With PBEsol+U, we obtain for CdI2-type CoBr2 (remark: on the crystal relaxed again in that) a static dielectric constant ε_0 of 6.2. Calculations on cubic V2MnO4 with DFT-LDA (remark: in the listed cell's axes, as a mean over any domains of the calculated F-43m structure) yield an elastic stiffness c11 of 244 GPa, an elastic stiffness c12 of 196 GPa, an elastic stiffness c13 of 196 GPa, an elastic stiffness c33 of 244 GPa, an elastic stiffness c44 of 16.2 GPa and an elastic stiffness c66 of 16.2 GPa. With r2SCAN+D4, we obtain for Heusler MnFe2Si a volume of 10.7 Å^3/atom. As measured, it has a volume of 10.92 Å³/atom (diffraction). With revTPSS, we obtain for Tl (#194) an elastic stiffness c33 of 62.2 GPa, an elastic stiffness c44 of 9.5 GPa and an elastic stiffness c66 of 4.9 GPa. As measured, it has a C33 of 52.8 GPa (single crystal, 300 K, ultrasonic pulse-echo), a C44 of 7.26 GPa (single crystal, 300 K, ultrasonic pulse-echo) and a C66 of 2.7 GPa (hexagonal, single crystal, 298 K).